Computed values

Ti6CuGe (titanium copper germanide) (Pm-3); anisotropic Eliashberg theory in r2SCAN; anisotropic Eliashberg T_c (r2SCAN): 0.0 K
Tc2AlSi2 (technetium aluminum silicide) (I4/mmm); anisotropic Eliashberg theory in r2SCAN; anisotropic Eliashberg T_c (r2SCAN): 7.7 K
Heusler ScAu2Al; anisotropic Eliashberg theory in r2SCAN; anisotropic Eliashberg T_c (r2SCAN): 5.2 K; vs experiment: superconducting temperature 4.95 K (from the heat capacity, on a polycrystal)
Zr5Pb3S (zirconium lead sulfide) (P6_3/mcm); anisotropic Eliashberg theory in r2SCAN; anisotropic Eliashberg T_c (r2SCAN): 0.0 K
Mg9AgSi5 (magnesium silver silicide) (I-4); anisotropic Eliashberg theory in r2SCAN; anisotropic Eliashberg T_c (r2SCAN): 0.0 K
ScBe2P2 (scandium beryllium phosphide) (P-3m1); anisotropic Eliashberg theory in r2SCAN; anisotropic Eliashberg T_c (r2SCAN): 0.0 K
Cu2TlGa5 (P4/nmm); anisotropic Eliashberg theory in r2SCAN; anisotropic Eliashberg T_c (r2SCAN): 2.6 K
Tc2BH (P6_3/mmc); anisotropic Eliashberg theory in r2SCAN; anisotropic Eliashberg T_c (r2SCAN): 0.0 K